DFT results

At the DFT-PBEsol level, CuAu-ordered AlGaN2 ((001) biaxial strain, ε = -1%) (remark: without LO-TO splitting) shows an ω_max(Γ) of 700 1/cm.
In experiments on ZrO2 (monoclinic, P21/c), the highest zone-centre phonon is 757 cm⁻¹ (highest Raman-active mode, Raman spectroscopy). At the DFT (r2SCAN) level, rutile-type zirconia (remark: without LO-TO splitting) shows an ω_max(Γ) of 778 1/cm.
At the DFT-PBEsol level, hexagonal TaRuN2 (space group P-6m2, No. 187) (remark: without LO-TO splitting) shows an ω_max(Γ) of 593 1/cm.
According to DFT-PBE, trigonal Al2PSb (space group P3m1, No. 156) (remark: without LO-TO splitting) has an ω_max(Γ) of 402 1/cm.
At the SevenNet-l3i5+D3(BJ) (machine-learned potential) level, InSbSe2Te (space group R3m) (remark: without LO-TO splitting) shows an ω_max(Γ) of 187 1/cm.
According to SevenNet-0+D3(BJ) (machine-learned potential), tetragonal Hg2ClI (space group I4mm, No. 107) (ε = +3% along [110], all other strain components zero) (remark: without LO-TO splitting) has an ω_max(Γ) of 230 1/cm.
At the PET-OMat-S+D3(BJ) (machine-learned potential) level, monoclinic W4Se7Te (space group Cm, No. 8) (remark: without LO-TO splitting) shows an ω_max(Γ) of 301 1/cm.
According to MACE-MPA-0 (machine-learned potential), hexagonal niobium carbide (space group P6_3/mmc, No. 194) (remark: without LO-TO splitting) has an ω_max(Γ) of 506 1/cm.
According to DFT-PBE, Lu2InN3 (space group Immm) (remark: without LO-TO splitting) has an ω_max(Γ) of 519 1/cm.
According to DFT-PBEsol, hexagonal Li2HgPb (space group P6_3/mmc, No. 194) (using the Li2MgPb cell parameters) (remark: doubtful: differences from other cells or methods may come from unequal k-meshes, smearings or other settings; without LO-TO splitting) has an ω_max(Γ) of 362 1/cm.
At the MACE-MPA-0 (machine-learned potential) level, orthorhombic Cd2SbTaAs4 (space group Pmm2, No. 25) (remark: without LO-TO splitting) shows an ω_max(Γ) of 212 1/cm.
According to PET-MAD-S 1.6 (machine-learned potential), β-cobalt aluminide ((110) biaxial strain, ε = +1%) (remark: without LO-TO splitting) has an ω_max(Γ) of 354 1/cm.
At the PET-MAD-S 1.6 (machine-learned potential) level, orthorhombic ZrNbSi4 (space group Amm2, No. 38) (remark: without LO-TO splitting) shows an ω_max(Γ) of 446 1/cm.
At the SevenNet-l3i5 (machine-learned potential) level, NbTi3O8 (space group C222) (remark: without LO-TO splitting) shows an ω_max(Γ) of 659 1/cm.
Experimentally, Cu2O (Pn-3m) has a highest zone-centre phonon of 605 cm⁻¹ (cuprite, single crystal, infrared reflectance with Kramers-Kronig transformation). At the WC level, cuprite (cuprous oxide) (remark: without LO-TO splitting) shows an ω_max(Γ) of 660 1/cm.
At the Stillinger-Weber (force field) level, trigonal Hg2Zn2S3Se (space group P3m1, No. 156) (remark: without LO-TO splitting) shows an ω_max(Γ) of 448 1/cm.
According to PET-OMat-S (machine-learned potential), hexagonal titanium aluminide (space group P-6m2, No. 187) (remark: without LO-TO splitting) has an ω_max(Γ) of 351 1/cm.
At the PET-OMat-S (machine-learned potential) level, AgCoSn (space group I4/mmm) (remark: without LO-TO splitting) shows an ω_max(Γ) of 212 1/cm.
At the DFT-PBEsol level, trigonal Hg2STe (space group P3m1, No. 156) (ε = +2% along [0001], all other strain components zero) (remark: without LO-TO splitting) shows an ω_max(Γ) of 230 1/cm.
At the DFT-PBEsol level, trigonal MgZnO2 (space group P3m1, No. 156) (remark: without LO-TO splitting) shows an ω_max(Γ) of 536 1/cm.
Experimentally, Ge (Fd-3m) has a highest zone-centre phonon of 300 cm⁻¹ (at room temperature, by Raman spectroscopy, on intrinsic Ge). At the PET-OMAD-S (machine-learned potential) level, 4H-germanium ((0001) biaxial strain, ε = -1.5%) (remark: without LO-TO splitting) shows an ω_max(Γ) of 292 1/cm.
According to MACE-MPA-0 (machine-learned potential), rhombohedral Na2NbOsO6 (space group R-3, No. 148) (remark: without LO-TO splitting) has an ω_max(Γ) of 836 1/cm.
According to MACE-MPA-0 (machine-learned potential), monoclinic Ir3Co5Si8 (space group Cm, No. 8) (remark: without LO-TO splitting) has an ω_max(Γ) of 412 1/cm.
At the DFT-PBEsol level, tetragonal Pb2SnTiO6 (space group P4mm, No. 99) (remark: without LO-TO splitting) shows an ω_max(Γ) of 749 1/cm.